Computed values

- Cd1 Sb1 (#61), geometry optimized at the r²SCAN-D4 level: r²SCAN (remark: of the electrons alone, at long wavelengths) refraction index 4.52, n_max − n_min 0.207 [observed: refractive index = 4.56 (single crystal, along c, polarised mid-infrared interference fringes)]
- o-Fe₇C₃ (#62): BLYP orientation-averaged shear modulus G 71.6 GPa, Young's modulus (isotropic average) 192 GPa, ν (polycrystalline) 0.340, C11 302 GPa, C12 135 GPa, C13 133 GPa
- spinel CdCr₂O₄: r2SCAN0 lattice constant a 8.567 Å [observed: a = 8.589 Å (cubic spinel, single crystal, 10 K, x-ray diffraction)]
- Li2MoO3(TeO3) (P21/c): HSE calculated minimum direct band gap 4.36 eV
- chalcopyrite CuInSe2 (I-42d): vdW-DF-cx ΔE_f -0.38 eV/atom [observed: formation enthalpy = -200 kJ/mol]
- 2H-ZnS: revPBE+D3 orientation-averaged shear modulus G 31.3 GPa, Young's modulus (isotropic average) 82.9 GPa, ν (polycrystalline) 0.322, C11 121 GPa, C12 60.5 GPa, C13 46.5 GPa [observed: shear modulus = 33.3 GPa (single crystal), Young's modulus = 87.3 GPa (single crystal), Poisson's ratio = 0.31 (single crystal), C11 = 122 GPa (single crystal, ultrasonic), C12 = 66.3 GPa, C13 = 50.9 GPa]
- zinc-blende CuCl: rVV10 (remark: without LO-TO splitting) highest phonon wavenumber at q = 0 (without LO–TO splitting) 137 cm^-1 [observed: highest zone-centre phonon = 166 cm⁻¹ (4.2 K, inelastic neutron scattering)]
- filled skutterudite CeFe₄P₁₂: OFR2 cell volume per atom 13.7 Å^3/atom